{"compound": "monoclinic NiTa3S6", "space_group": "Cm", "method": "r2SCAN", "heat of formation [eV/atom]": -1.14}
{"compound": "Sr2CeO4", "space_group": "Pbam", "method": "r2SCAN", "average volume per atom [A^3/atom]": 16.3}
{"compound": "trigonal ordered Cs0.5Na0.5H", "space_group": "P3_121", "method": "HSE06", "calculated smallest direct gap [eV]": 4.14}
{"compound": "cubic KH", "space_group": "Fm-3m", "experiment": "density 1.43 g/cm³ (rock salt, X-ray density), cohesive energy 88 kcal/mol (atomization energy per formula unit)", "method": "r2SCAN+rVV10", "density [g/cm3]": 1.50, "decomposition energy ΔE_d (compound minus competing phases) [meV per atom]": -92, "E_coh [eV/atom]": 1.94}
{"compound": "cubic Cs3PtI", "space_group": "Pm-3m", "method": "r2SCAN with spin-orbit coupling", "E_inv (r2SCAN, negative for inverted bands) [eV]": 0.65}
{"compound": "triclinic Mn4AsCl5", "space_group": "P-1", "method": "r2SCAN+U+rVV10", "calculated E_gap [eV]": 2.37}
{"compound": "monoclinic CoAuSe2Br4", "space_group": "Cc", "method": "r2SCAN+rVV10", "density [g/cm3]": 5.61, "decomposition energy ΔE_d (compound minus competing phases) [meV per atom]": 80, "E_coh [eV/atom]": 2.77}
{"compound": "GdVWO6", "space_group": "Pc", "method": "r2SCAN", "average volume per atom [A^3/atom]": 12.2}
{"compound": "monoclinic SmI2Br", "space_group": "C2/m", "method": "r2SCAN+rVV10", "heat of formation [eV/atom]": -1.77}
{"compound": "tetragonal La2Mn3FeSi4", "space_group": "P-4m2", "method": "r2SCAN", "max. atomic moment [Bohr magnetons]": 3.61, "magnetisation μ_0M [T]": 0.17, "magnitude of the spin polarization at the Fermi level [%]": 4, "energy advantage of parallel spin alignment over the best alternative arrangement [meV per magnetic atom]": -105}
{"compound": "Li4NiSbO6", "space_group": "C2", "method": "r2SCAN+U", "heat of formation [eV/atom]": -1.91}
{"compound": "cubic HfSb", "space_group": "P2_13", "method": "r2SCAN", "density [g/cm3]": 11.29, "decomposition energy ΔE_d (compound minus competing phases) [meV per atom]": 12, "E_coh [eV/atom]": 5.07, "DOS at the Fermi level [per eV per atom]": 0.40}
{"compound": "rhombohedral Na3AgSe2", "space_group": "R-3c", "method": "r2SCAN", "average volume per atom [A^3/atom]": 25.9}
{"compound": "BeCl2", "space_group": "I-43m", "method": "r2SCAN", "optical dielectric constant calculated with r2SCAN": 1.39}
{"compound": "monoclinic HgTi2N2Cl4", "space_group": "P2_1/c", "method": "HSE06", "calculated smallest direct gap [eV]": 1.59}
{"compound": "cubic Lu2MnO4", "space_group": "Fd-3m", "method": "r2SCAN+U", "max. atomic moment [Bohr magnetons]": 4.19, "magnetisation μ_0M [T]": 0.00, "energy advantage of parallel spin alignment over the best alternative arrangement [meV per magnetic atom]": -3}
{"compound": "monoclinic CaNi(SeO3)2", "space_group": "P2_1/c", "method": "r2SCAN+U", "heat of formation [eV/atom]": -1.57}
{"compound": "EuZnAlO4", "space_group": "R3m", "method": "PBEsol", "Hubbard-I promotion energy of an f electron into empty conduction states [eV]": 7.8}
{"compound": "ScPd2Ga", "space_group": "Fm-3m", "method": "PBE", "elastic shear modulus [GPa]": 32, "elastic modulus (E) [GPa]": 88}
{"compound": "cubic TmScPt2", "space_group": "Fm-3m", "method": "PBE", "remark": "4f levels left out", "calculated E_gap [eV]": 0.00}
{"compound": "tetragonal Cs3NiCl5", "space_group": "I4/mcm", "method": "PBE", "net magnetic moment μ [μ_B/atom]": 0.22}
{"compound": "orthorhombic BaHgSe2", "space_group": "Pmc2_1", "method": "r2SCAN+rVV10", "density [g/cm3]": 6.64, "decomposition energy ΔE_d (compound minus competing phases) [meV per atom]": -15, "E_coh [eV/atom]": 3.46}
{"compound": "orthorhombic InOF", "space_group": "Fddd", "method": "HSE06", "calculated smallest direct gap [eV]": 3.65}
{"compound": "Sr3CaMn2O8", "space_group": "P4mm", "method": "r2SCAN+U", "net magnetic moment μ [μ_B/atom]": 0.00}
{"compound": "half-Heusler YbNiSb", "experiment": "volume 20.23 Å³/atom (diffraction)", "method": "r2SCAN", "average volume per atom [A^3/atom]": 21.0}
{"compound": "orthorhombic Na10Hg2O7", "space_group": "Fmm2", "method": "r2SCAN", "calculated smallest direct gap [eV]": 2.26}
{"compound": "monoclinic Cs2Ta3I6Cl3", "space_group": "C2/m", "method": "rev-vdW-DF2", "heat of formation [eV/atom]": -1.07}
{"compound": "rhombohedral K3La3Te2S4", "space_group": "R-3m", "method": "r2SCAN", "density [g/cm3]": 3.93, "decomposition energy ΔE_d (compound minus competing phases) [meV per atom]": 35, "E_coh [eV/atom]": 4.58}
{"compound": "Al2MoO6", "space_group": "P42/mnm", "method": "r2SCAN", "bulk modulus K [GPa]": 234}
{"compound": "trigonal CH3NCl5", "space_group": "P-3m1", "method": "r2SCAN+D4", "average volume per atom [A^3/atom]": 21.1}
{"compound": "tetragonal Na2ZnSnS4", "space_group": "I-4", "experiment": "band gap 3.1 eV (tetragonal)", "method": "HSE06", "calculated E_gap [eV]": 3.20}
{"compound": "triclinic Li11Co2N7", "space_group": "P1", "method": "r2SCAN", "density [g/cm3]": 2.64, "decomposition energy ΔE_d (compound minus competing phases) [meV per atom]": 67, "E_coh [eV/atom]": 3.37}